Computed values

DFT (PBEsol) run on FeB-type TiSi (Pnma), -1% uniaxial strain along [010] finished: lattice constant a = 6.482 Å, lattice constant b = 3.586 Å, lattice constant c = 4.970 Å, density = 4.366 g/cm³, mean distance to the nearest neighbour = 2.462 Å, shortest distance from Si to its first shell of neighbours = 2.381 Å; vs lab value: TiSi (Pnma): a = 6.55, b = 3.64, c = 4.99 Å (published cell of synthetic TiSi, on the paper's own axes); unstrained TiSi (orthorhombic, Pnma): density 4.34 g/cm³ (printed as specific gravity)
PBE+D3(BJ) run on W4SeTe7 (Pm), +2.25% shear strain between [001] and [010] finished: mean distance to the nearest neighbour = 2.717 Å, shortest distance from W to its first shell of neighbours = 2.631 Å, longest distance from W to its first shell of neighbours = 2.878 Å
DFT (PBE) run on CaCd2P2 (P-3m1, trigonal) finished: hole mass (harmonic mean over directions) = 0.187 m_e
MACE-MPA-0 (machine-learned potential) run on In2SiGeO7 (Cm), -0.8% uniaxial strain along [001] finished: energy relative to the unstrained cell = 0.324 meV/atom, uniaxial stress, positive in tension = -0.992 GPa
PBE+D3(BJ) run on ZrPtSe4 (P2/c, monoclinic), +0.5% biaxial strain in the (100) plane finished: longest distance from Pt to its first shell of neighbours = 2.614 Å, strain normal to the (100) plane = -0.472 %
HSE06@PBE run on TaNbO5 (C2/m, monoclinic) finished: theoretical smallest direct gap = 3.663 eV
DFT (PBEsol) run on PbFe2HfO6 (R3) finished: density = 8.429 g/cm³, mean distance to the nearest neighbour = 2.006 Å, lattice constant a = 5.368 Å, lattice constant c = 14.05 Å
DFT (PBEsol) run on GaGe (F-43m, cubic) finished: density of states within about 0.2 eV of the Fermi level = 0.573 states/eV per atom, mean Fermi velocity = 7.694 10⁵ m/s, elastic constant C11 = 54.67 GPa, elastic constant C12 = 57.82 GPa, elastic constant C44 = 0.70 GPa